In3ScO6 (space group R3, No. 146) (-1.5% (0001) biaxial strain) was studied in DFT-PBEsol, where its lattice strain perpendicular to the (0001) planes equals 1.636 %.
Li4Cr3NiO8 (space group R-3m) was studied in DFT (LDA) (remark: not the ground state; doubtful), where its near-Fermi-level density of states (DOS, window half-width ≈ 0.4 eV) equals 0.355 states/eV per atom and its spin polarization P close to the Fermi level equals 76.98 %.
Within PBE+D3(BJ), NbPCl (space group P-6m2, No. 187) (at p = 1.5 GPa) is found to have an atomic volume of 17.9 Å³ per atom.
Within PET-OMAD-S (machine-learned potential), In3Sb3P4As2 (space group Cm, No. 8) is found to have an atomic volume of 27.0 Å³ per atom.
Within DFT-PBE, mu-Nb6Fe7 (space group R-3m, No. 166) (+1% (0001) biaxial strain) is found to have a near-Fermi-level density of states (DOS, window half-width ≈ 0.4 eV) of 1.197 states/eV per atom, a spin polarization P close to the Fermi level of -7.02 %, a largest local magnetic moment (spin contribution) of 1.564 μ_B, a strain energy of 2.587 meV/atom and a direction-averaged in-plane stress σ_ip (positive for tension) of 3.341 GPa.
SrSe2 (space group I4/mcm, No. 140) (lattice fixed to that of SrS2) was studied in WC, where its C33 equals 118.5 GPa, its C44 equals 36.96 GPa, its Poisson's ratio ν_H in the Hill approximation equals 0.318, its isotropic aggregate V_P equals 4.919 km s⁻¹, its S-wave velocity of the polycrystalline material equals 2.542 km s⁻¹ and its Θ_D (elastic) equals 296.5 K.
Within PBE+D3(BJ), NaCl-type RbBr (-3% [001] uniaxial strain, lateral dimensions fixed) is found to have a directionally averaged hole effective mass (harmonic mean) of 1.250 m0, a strain energy of 6.178 meV/atom and an applied uniaxial stress (σ > 0 for tension) of -1.370 GPa.
Within DFT (LDA), CsPbBr2Cl (space group P4/mmm) (-2% biaxial strain in the (110) plane) is found to have a strain energy of 3.972 meV/atom and a direction-averaged in-plane stress σ_ip (positive for tension) of -0.890 GPa.
Zn6MoWN8 (space group Pm) (+0.5% biaxial strain in the (010) plane) was studied in DFT-PBEsol, where its calculated band gap equals 2.22 eV.
cristobalite-type BPO4 (space group I-4) (+0.75% biaxial strain in the (001) plane) was studied in HSE06@PBE, where its calculated minimum direct band gap equals 9.717 eV.
Within HSE06@PBE, CdS (space group P63mc, No. 186) (lattice fixed to that of CdSe) is found to have a calculated minimum direct band gap of 1.611 eV. As measured, unstrained CdS (P63mc) has a band gap of 2.42 eV (bulk).
Within HSE06@PBE, MgSiN2 (space group P3m1) (at 3 GPa) is found to have a calculated minimum direct band gap of 2.992 eV. As measured, MgSiN2 (Pna21) has a smallest direct gap of 6.35 eV (film, optical transmittance).
Within DFT-r2SCAN, CsLaNb2O7 (space group P4/mmm, No. 123) is found to have a calculated band gap of 2.06 eV.
Sc2TiNbAg4 (space group Pmm2) was studied in PET-OMat-S (machine-learned potential), where its arithmetic mean of the Voigt and Reuss shear moduli equals 32.21 GPa, its E_VRH equals 86.69 GPa, its Poisson's ratio ν_H in the Hill approximation equals 0.346, its isotropic aggregate V_P equals 4.317 km s⁻¹, its S-wave velocity of the polycrystalline material equals 2.096 km s⁻¹ and its Θ_D (elastic) equals 263.9 K.
BAlN2 (space group P3m1) was studied in DFT (LDA), where its atomic volume equals 8.0 Å³ per atom.
InBAsSb (space group R3m, No. 160) was studied in DFT-PBE, where its atomic volume equals 21.6 Å³ per atom.
ZnCr2O4 (space group Fd-3m, No. 227) (-2.4% (001) biaxial strain) was studied in rigid-ion Morse (force field) (remark: not the ground state), where its lowest zone-center optical phonon frequency (negative if imaginary) equals 151.0 cm⁻¹.
TaRuC2 (space group P-6m2, No. 187) (at p = 3 GPa) was studied in DFT-PBEsol, where its atomic volume equals 10.2 Å³ per atom.
Within PBE+D3(BJ), PtSSe (space group P3m1) is found to have a unit cell dimension a of 3.679 Å, a unit-cell parameter c of 18.81 Å, a D_calc of 9.224 g/cm³ and a mean distance to the closest neighbouring atom of 2.458 Å.
B4NPAs2 (space group R3m) was studied in PET-OMat-S (machine-learned potential), where its C11 equals 75.78 GPa, its C12 equals 311.0 GPa, its C13 equals 50.81 GPa, its C33 equals 401.3 GPa and its C44 equals 78.24 GPa.
Fe2CoNi (space group P2/m, No. 10) was studied in DFT-PBEsol, where its near-Fermi-level density of states (DOS, window half-width ≈ 0.2 eV) equals 0.986 states/eV per atom, its Fermi-surface average of v_F equals 2.659 10⁵ m/s, its spin polarization P close to the Fermi level equals -61.51 % and its largest local magnetic moment (spin contribution) equals 2.521 μ_B.
SnSi2Ge3 (space group P3m1, No. 156) (uniaxial strain ε = -2% along [0001]) was studied in optB88-vdW, where its near-Fermi-level density of states (DOS, window half-width ≈ 0.2 eV) equals 0.028 states/eV per atom.
AgNaO (space group P4/nmm, No. 129) was studied in DFT-PBEsol, where its lowest zone-center optical phonon frequency (negative if imaginary) equals -168.7 cm⁻¹.
In5Al3N8 (space group P3m1) was studied in DFT-PBE, where its atomic volume equals 13.9 Å³ per atom.